monoclinic In3GaAs3Sb (#6), -0.75% [001] uniaxial strain by HSE06 → cell volume per atom 28.6 Å³/atom
SnFBr (C2/m), at 4 GPa by HSE06 → calculated min. direct gap 2.859 eV
InAl4SbAs4 (Imm2) by MACE-MPA-0 (machine-learned potential) → Debye temperature (elastic) 293.5 K
VSb2 (I4/mcm) by HISS → calculated energy gap 0.00 eV
monoclinic InGa4SbP4 (#8) by r2SCAN → directionally averaged hole effective mass (harmonic mean) 0.273 m₀, maximum phonon frequency at Γ (simulation cell) 373.7 cm⁻¹, InGa4Sb5–InGa4P5 mixing energy (Imm2 endmembers as reference) 30.10 meV per atom
HfTi2S6 (P-31m), -1.5% biaxial strain in the (0001) plane, other dimensions held by PET-MAD-S 1.6+D3(BJ) (machine-learned potential) → softest optical mode frequency at q = 0 (negative if unstable) 80.03 cm⁻¹
monoclinic potassium hydrogen sulfide (#11) by PBEsol → static k value 6.6
monoclinic Sc2InN3 (#10) by PET-OMAD-S (machine-learned potential) → modulus of rigidity (Hill average) 124.5 GPa, Hill-averaged Young's modulus 307.5 GPa, Poisson's ratio νH in the Hill approximation 0.234, longitudinal wave velocity of the polycrystalline aggregate 7.819 km s⁻¹, speed of sound (shear waves, polycrystal) 4.605 km s⁻¹, Debye temperature (elastic) 670.6 K
trigonal Pb2SrS3 (#164) by MS2 (remark: doubtful: it includes the strain energy of another functional's geometry) → E_f -1.13 eV per atom
orthorhombic zinc gallate (#63) by PBEsol → directionally averaged hole effective mass (harmonic mean) 1.377 m₀
In2S2BrI (Cm) by rVV10 (remark: without LO-TO splitting) → ω_max(Γ) 288 cm⁻¹
tetragonal Au5Pd (#123) by WC → density of states N(E) averaged over approximately EF ± 0.2 eV 0.344 states/eV per atom
monoclinic ZnAl2SiN4 (#6) by GW (G0W0@r2SCAN) → calculated min. direct gap 4.360 eV
Ti4Mo (I4/m) by HSE06 → calculated energy gap 0.00 eV
tetragonal GaAlN2 (#115), +0.8% biaxial strain parallel to (001) by r2SCANh → calculated min. direct gap 3.944 eV
weberite-type La3TaO7 (Cmcm), -0.5% uniaxial strain along [100] by PBEsol → cell volume per atom 14.7 Å³/atom
orthorhombic IrAsTe (#31) by LAK (remark: doubtful: the gap is so narrow that the bands may be inverted) → directionally averaged hole effective mass (harmonic mean) 0.267 m₀
orthorhombic CaZnSSe (#25) by PBEsol (remark: doubtful) → directionally averaged hole effective mass (harmonic mean) 1.356 m₀
monoclinic BaSi4O9 (#5) by r2SCAN (remark: without LO-TO splitting) → ω_max(Γ) 1036 cm⁻¹
cubic Sr2AuP (#225) by SOGGA (remark: doubtful) → static k value 43.9
cubic LiNbIrIn (#216) by BLYP → stiffness matrix element C44 77.53 GPa, Poisson's ratio νH in the Hill approximation 0.322, longitudinal wave velocity of the polycrystalline aggregate 4.699 km s⁻¹, speed of sound (shear waves, polycrystal) 2.405 km s⁻¹, Debye temperature (elastic) 313.1 K
orthorhombic selenium (#63) by r2SCAN+rVV10 → cell volume per atom 29.2 Å³/atom [experiment: Se (P21/c): volume = 29.81 Å³/atom (299 K, diffraction)]
orthorhombic NbNiB4 (#65) by r2SCAN → density of states N(E) averaged over approximately EF ± 0.4 eV 0.367 states/eV per atom
rhombohedral MgZn4S3Se2 (#160) by r2SCAN → E_f -1.03 eV per atom